Within HSE06 with spin-orbit coupling, ZnThTeO6 [P-31c] is found to have a HSE06 spin splitting at the conduction band minimum of 0.000 meV, a HSE06+SOC band gap of 5.08 eV, a VB-edge spin splitting Δv from HSE06 of 0.000 meV, a Rashba parameter at the conduction band minimum (HSE06) of 0.00 eV Å, a VBM Rashba splitting coefficient calculated with HSE06 of 0.00 eV Å and a HSE06 lowest direct band gap minus fundamental band gap, both including spin–orbit coupling of 0.00 eV.
Sb2Te3 [C2/m, No. 12] was studied in HSE06 with spin-orbit coupling, where its HSE06 spin splitting at the conduction band minimum equals 0.000 meV, its HSE06+SOC band gap equals 0.20 eV, its VB-edge spin splitting Δv from HSE06 equals 0.000 meV, its Rashba parameter at the conduction band minimum (HSE06) equals 0.00 eV Å, its VBM Rashba splitting coefficient calculated with HSE06 equals 0.00 eV Å and its HSE06 lowest direct band gap minus fundamental band gap, both including spin–orbit coupling equals 0.30 eV. Experiment gives Sb2Te3 (layered quintuple-layer structure, R-3m) a band gap of 0.2 eV (scanning tunneling spectroscopy).
Within HSE06 with spin-orbit coupling, 3R-ZrCl2 [R3m, No. 160] is found to have a HSE06 spin splitting at the conduction band minimum of 22 meV, a HSE06+SOC band gap of 1.35 eV, a VB-edge spin splitting Δv from HSE06 of 43 meV, a HSE06 lowest direct band gap minus fundamental band gap, both including spin–orbit coupling of 0.70 eV and a HSE06 VBM valley splitting of 43 meV.
Within HSE06 with spin-orbit coupling, AgBiP2S6 [R3, No. 146] is found to have a HSE06 spin splitting at the conduction band minimum of 448 meV, a HSE06+SOC band gap of 2.28 eV, a VB-edge spin splitting Δv from HSE06 of 25 meV, a HSE06 lowest direct band gap minus fundamental band gap, both including spin–orbit coupling of 0.26 eV and a HSE06 VBM valley splitting of 25 meV. As measured, AgBiP2S6 (P-1) has a band gap of 1.7 eV (powder, 295 K, diffuse reflectance).
AuSiP [R3m] was studied in HSE06 with spin-orbit coupling, where its HSE06 spin splitting at the conduction band minimum equals 91 meV.
Within HSE06 with spin-orbit coupling, Li2Te [P-43m, No. 215] is found to have a HSE06 spin splitting at the conduction band minimum of 0.000 meV, a conduction-band split-off energy (HSE06) of 0.011 eV, a HSE06+SOC band gap of 2.66 eV, a VB-edge spin splitting Δv from HSE06 of 0.000 meV, a HSE06 valence-band split-off gap Δso of 0.899 eV and a HSE06 lowest direct band gap minus fundamental band gap, both including spin–orbit coupling of 0.00 eV.